When a neutral vacancy on the S sublattice (site 4 of 4) in Hf3ZrS8 (space group C2/m, #12) (24-atom cell) is calculated with PBE+D3(BJ), the average nearest-neighbor outward relaxation at the defect site is 0.054 angstrom and the greatest distance moved by any host atom is 0.111 angstrom.
When a (001)-oriented film of MoCo2B4 (about 12 Å thick, with Fe for the outermost Co) is calculated with DFT-PBEsol, the net magnetization is 0.2 μ_B/atom.
When the (100) surface of TiPtGe2 (space group Pmn21) (3.7 Å film) is calculated with DFT (r2SCAN), the ionisation energy is 4.3 eV.
We ran DFT-PBEsol on TiLi (space group Pm-3m, #221) and found that its density of states within about 0.4 eV of the Fermi energy is 1.266 states/eV per atom, its degree of spin polarisation around EF is -8.57 %, its max. Γ phonon freq. (computed cell) is 432.9 cm-1 and its largest on-site spin moment is 0.198 μB.
We ran DFT-PBE on InOF (space group Fddd) and found that its lattice parameter along the a axis is 7.169 angstrom, its b is 8.514 angstrom and its cell length c is 10.37 angstrom. As measured, it has a = 7.039, b = 8.356, c = 10.186 Å (diffraction, on the paper's own axes).
When In substituting for Ge (site 2 of 2) in germanium(IV) nitride (space group P31c, #159) (1 in 12) is calculated with DFT-PBEsol, the substitution energy is 3.0 eV.
When Ni3PdGe2Si2 (space group Pm, #6) is calculated with RPBE, the atomic volume is 14 Å³ per atom.
When a B20 manganese monosilicide(001) slab (6.7 Å film) is calculated with DFT (LDA), the nearest-neighbor distance averaged over all atoms is 2.303 angstrom, the film thickness (nucleus to nucleus) is 5.175 angstrom and the shortest interatomic distance is 2.286 angstrom.
We ran DFT-PBE on the (100) surface of RbNiFeAs2 (space group I-4m2) (3.8 Å film) (remark: doubtful) and found that its density of states within about 0.2 eV of the Fermi energy is 0.931 states/eV per atom.
We ran HSE06@PBE on LiAsSe2 (space group C2/m, #12) (remark: doubtful: the step to a band edge, which was taken from another method's bands, may not hold here) and found that its theoretical Eg is 0.3 eV. Measurements on LiAsSe2 (Cc) find a band gap of 1.11 eV (powder).
We ran DFT-PBEsol on the (110) surface of W (space group Im-3m) (4.5 Å film) and found that its electron work function is 4.6 eV. When it is measured, the work function is 5.25 eV ((110) face, clean surface before Cs exposure).
We ran DFT-PBEsol on a RuNiSi2(001) slab (space group P21, #4) (13.7 Å film) and found that its electron work function is 4.4 eV.
When the (100) surface of InGaAl2N4 (space group I-4) (11.3 Å film) is calculated with r2SCAN+D3(BJ), the EA is 4.4 eV.
We ran DFT-PBE on Li2TaSbO6 (space group R-3, #148) (remark: without LO-TO splitting) and found that its highest Γ-point phonon frequency is 823 cm-1.
We ran RPBE on O substituting for N in willemite-II silicon nitride (6.25% O) and found that its theoretical maximum gap around the Fermi energy is 3.717 eV and its theoretical HOMO-LUMO gap is 0.000 eV. As measured, undoped Si3N4 (amorphous) has a band gap of 5.0 eV (stoichiometric).
When a neutral In-on-P antisite in InAlPAs (space group R3m) (28-atom cell) is calculated with rSCAN, the net spin magnetisation per cell is 2 μB and the largest on-site spin moment is 0.316 μB.
We ran SCAN on a sheet of NbReS4 and found that its theoretical maximum gap around the Fermi energy is 1.476 eV and its theoretical HOMO-LUMO gap is 1.476 eV.
When Pd3PtGe4 (space group Pm, #6) is calculated with SevenNet-0 (machine-learned potential), the incompressibility is 109 GPa.
When Hg substituting for Ag in AIS (space group Fdd2, #43) (under -1% of biaxial strain in the (110) plane, 1 in 8) is calculated with DFT-PBEsol, the substitution energy is 0.7 eV.
When CdCrSe2 (space group R3m) is calculated with WC, the density of states within about 0.2 eV of the Fermi energy is 0.507 states/eV per atom, the average vF is 3.091 10⁵ m/s, the degree of spin polarisation around EF is 100 % and the largest on-site spin moment is 3.973 μB.
When a neutral vacancy on the In sublattice in orthorhombic lithium indium selenide (32-atom cell, from the pure elements) is calculated with DFT (r2SCAN) (remark: doubtful: it includes the strain energy of another functional's geometry), the E_f is 4.7 eV.
When a SiSn(10-11) slab (space group R-3m, #166) (3.6 Å film, hydrogen-capped) is calculated with DFT-PBEsol, the EA is 3.7 eV.
When a Ti4HgPbC2(11-20) slab (space group P-6m2, #187) (4.7 Å film) is calculated with DFT (r2SCAN), the density of states within about 0.2 eV of the Fermi energy is 0.626 states/eV per atom.
When a neutral vacancy on the Ta sublattice in TaMoS3Te (space group P3m1, #156) (24-atom cell) is calculated with PBE+D3(BJ), the average nearest-neighbor outward relaxation at the defect site is 0.046 angstrom and the greatest distance moved by any host atom is 0.083 angstrom.